First-principles data

Compound	Space group	Case	experiment	Functional	Result
CoRh3Bi4P4	P1	-2% biaxial strain in the (100) plane	-	DFT-r2SCAN	lattice constant a 6.331 Å; b 6.206 Å; unit cell dimension c 6.232 Å; mass density 9.842 g/cc; average nearest-neighbor distance ⟨dNN⟩ 2.398 Å; minimum first-shell coordination distance d_min of P 2.226 Å
CaMnO2	P4/mmm	spins parallel	-	DFT-PBEsol	lattice constant a 3.804 Å; unit cell dimension c 3.208 Å; mass density 4.544 g/cc; average nearest-neighbor distance ⟨dNN⟩ 2.048 Å
monoclinic C16H6F4N2O2	P21/c	at 4 GPa	C16H6F4N2O2 (P21/c): a = 12.708, b = 4.634, c = 11.596 Å (single crystal, 100 K, synchrotron single-crystal X-ray diffraction, on the paper's own axes)	r2SCAN+D3(BJ)	lattice constant a 12.60 Å; b 4.387 Å; unit cell dimension c 10.55 Å; mass density 2.137 g/cc; average nearest-neighbor distance ⟨dNN⟩ 1.219 Å; minimum first-shell coordination distance d_min of C 1.077 Å
orthorhombic GaAlAu2S4	I222	-	-	r2SCAN+D3(BJ)	lattice constant a 6.016 Å; b 6.404 Å; unit cell dimension c 8.861 Å; mass density 6.020 g/cc; average nearest-neighbor distance ⟨dNN⟩ 2.295 Å
CuFeF4	Pbcn	-	-	PBE+U	lattice constant a 4.640 Å; b 12.79 Å; unit cell dimension c 4.965 Å
Co3Rh5	P4/mmm	-	-	DFT-PBEsol	lattice constant a 2.629 Å; unit cell dimension c 14.33 Å; mass density 11.59 g/cc; average nearest-neighbor distance ⟨dNN⟩ 2.544 Å
tetragonal SnCs2Cl2At2	I4/mmm	at 2 GPa	-	DFT-HSE06	lattice constant a 5.498 Å; unit cell dimension c 18.63 Å; mass density 5.164 g/cc; average nearest-neighbor distance ⟨dNN⟩ 3.128 Å; minimum first-shell coordination distance d_min of Cs 3.624 Å; longest Cs bond length in the first coordination shell 3.977 Å
orthorhombic Ga2Cu4AgLiS8	Amm2	+2% biaxial strain in the (010) plane	-	DFT-r2SCAN	lattice constant a 7.788 Å; b 7.480 Å; unit cell dimension c 10.54 Å; mass density 4.136 g/cc; average nearest-neighbor distance ⟨dNN⟩ 2.291 Å; minimum first-shell coordination distance d_min of Ga 2.268 Å